Simulation summary

- Co3Pd3In2Bi2 (Pmm2): DFT-PBEsol calculated bandgap 0.00 eV
- Au2ZnHfS4 (I-42m): DFT-HSE06 calculated bandgap 1.96 eV
- α-zinc phosphide, ε_[100] = +0.8%, uniaxial: DFT-PBE calculated bandgap 0.28 eV [measured: unstrained Zn3P2 (P42/nmc): band gap 1.5 eV]
- ZrPt3Si3Ge (Pm), at 12 GPa: DFT-PBE calculated bandgap 0.00 eV
- B3 aluminum phosphide, under 1.5 GPa: GW (G0W0 from PBE) calculated bandgap 2.28 eV [measured: AlP (sphalerite, F-43m) at ambient pressure: band gap 2.5 eV (298 K)]
- Pb2TiSnO6 (I4/mmm): LAK calculated bandgap 3.39 eV
- Pd2CoNi (Fm-3m), at 6 GPa: DFT-PBEsol calculated bandgap 0.00 eV
- W2O3S3 (Cmm2): r²SCAN+rVV10 calculated bandgap 0.00 eV
- GeBiSbTe4 (R3m), +1.6% biaxial strain in the (0001) plane: rev-vdW-DF2 calculated bandgap 0.00 eV [measured: unstrained GeBiSbTe4 (trigonal, R-3m): band gap 0.2 eV]
- HfSi2O6 (C2): GW (G0W0 from PBE) calculated bandgap 7.33 eV
- ZnTe5 (Pmna): optB88-vdW calculated bandgap 0.00 eV
- LaFeS3 (Pm-3m): HSE03 calculated bandgap 0.00 eV
- NaBaHfBiO6 (F-43m): HSE06@PBE calculated bandgap 3.21 eV
- CoCu3 (Cmmm), -1.5% biaxial strain parallel to (001): DFT-PBEsol calculated bandgap 0.00 eV
- In2Ga2SSe3 (P3m1), -1.2% biaxial strain parallel to (0001): PBE+D3(BJ) calculated bandgap 0.79 eV
- SnSiO4 (P2): DFT-PBE calculated bandgap 2.07 eV
- Mo2SSe2Te (P3m1), P3m1 order with 23% unlike pairs: PBE+D3(BJ) calculated bandgap 0.36 eV
- In2Al3P2As3 (Cm): GLLB-SC calculated bandgap 2.13 eV
- Al3As2Sb (P3m1), ε_[0001] = -0.75%, uniaxial: HSE06@PBE calculated bandgap 1.37 eV
- InN (F-43m): DFT-HSE06 calculated bandgap 0.52 eV [measured: band gap 0.61 eV (zincblende, direct)]
- alpha-silicon nitride: HSE06@PBE calculated bandgap 6.14 eV [measured: optical gap 5.6 eV (powder, diffuse reflectance edge)]
- NaHTeO4 (P2_1/c): DFT-r2SCAN calculated bandgap 3.03 eV
- BST50 (Amm2): DFT-PBE calculated bandgap 2.02 eV [measured: Ba0.5Sr0.5TiO3 (alloy, Pm-3m): optical gap 3.96 eV (film)]
- BaSrZrHfO6 (Pmmm), on the lattice of BaSrZrTiO6: DFT (LDA) calculated bandgap 3.42 eV